According to rVV10, C15 LaPt2 in Fd-3m has a net spin moment of 0.0 μB/atom.
Experimentally, Br4Ti (Pa-3) has a volume of 35.67 Å³/atom (diffraction). According to RPBE, Br4Ti in Pa-3 (remark: it relaxed far from the starting structure) has a cell volume per atom of 62 Å3/atom.
According to r2SCANh, Ba2HgS5 in Pnma (structure from r2SCAN with the rVV10 vdW correction) has a calculated energy band gap of 2.6 eV.
At the PBE+D3 level, chalcopyrite As2SnZn in I-42d shows an elastic constant C33 of 88.4 GPa, an elastic constant C44 of 42.2 GPa and an elastic constant C66 of 42.4 GPa.
When Ca2CuO3 (Immm) is measured, a = 3.259, b = 3.779, c = 12.239 Å (diffraction, on the paper's own axes). At the vdW-DF-cx level, Ca2CuO3 in Immm shows an a-axis lattice constant of 3.225 angstrom, a unit-cell edge length b of 3.788 angstrom and a c of 12.065 angstrom.
In experiments on Cu12S13Sb4 (I-43m), a = 10.34 Å (tetrahedrite). At the PBEsol level, Cu12S13Sb4 tetrahedrite shows an a-axis lattice constant of 10.186 angstrom.
In experiments on Mg3Cd (P63/mmc), a = 6.306, c = 5.08 Å (DO19). At the SCAN level, D019 Mg0.75Cd0.25 shows an a-axis lattice constant of 6.210 angstrom and a c of 5.022 angstrom.
As measured, AlCu2Mn (Fm-3m) has an ordered moment of 3.7 μB (for Mn, 77 K, neutron diffraction). At the PBE level, AlCu2Mn Heusler alloy shows a Mn spin moment of 3.38 μ_B.